DFT results

revPBE+D3 predicts that β-lithium metagallate has a formation energy of -2.0 eV per atom. When CaCl2 (Pnnm) is measured, the formation enthalpy is -795.8 kJ/mol. LDA gives hydrophilite (calcium dichloride) a formation energy of -2.6 eV per atom. revPBE+D3 predicts that Cs₃Cu₂I₅ in Pnma has a formation energy of -0.9 eV per atom. HSEsol gives Sm4GaSbS9 in Aea2 a formation energy of -1.8 eV per atom. As measured, Al3Pt2 (P-3m1) has a formation enthalpy of -475 kJ/mol (quoted from the de Boer and Pretorius compilations). revPBE+D3 predicts that Al₃Pt₂ in P3̄m1 has a formation energy of -0.9 eV per atom. rVV10 gives 1T-HfTe2 in P-3m1 a formation energy of -0.7 eV per atom. PBE predicts that AsCeRh in Pnma has a formation energy of -1.1 eV per atom. Measurements on Zn2Zr (Fd-3m) find a formation enthalpy of -148 kJ/mol (298 K). vdW-DF-cx predicts that C15 Zn₂Zr in Fd3̄m has a formation energy of -0.3 eV per atom. OFR2 predicts that NaGe3P3 in Pmc21 has a formation energy of -0.2 eV per atom. r²SCAN predicts that Ga₃Ge₂O₁₀Pr₃S₃ in P6̄2c has a formation energy of -2.3 eV per atom. As measured, La2S3 (Pnma) has a formation enthalpy of -1287 kJ/mol (orthorhombic). PBE+D3 predicts that dilanthanum trisulfide in Pnma has a formation energy of -2.3 eV per atom. Experimentally, BiTeCl (P63mc) has a formation enthalpy of -165.2 kJ/mol (298 K, from decomposition vapour pressure data). revPBE predicts that bismuth tellurium chloride in P6₃mc (remark: it relaxed far from the starting structure) has a formation energy of -0.6 eV per atom.